LuRu4B4 (I41/acd): theory against experiment

### Volume
| source | value | notes |
|---|---|---|
| r2SCAN | 11.39 Å³/atom | calculated |
| measured | 11.43 Å³/atom | diffraction |

### Density
| source | value | notes |
|---|---|---|
| r2SCAN | 10.08 g/cm³ | calculated |
| measured | 10.03 g/cm³ | measured density |

### Band gap
| source | value | notes |
|---|---|---|
| r2SCAN | 0.00 eV | calculated |
| measured | 0 eV | B4LuRu4 type, a metal, no gap |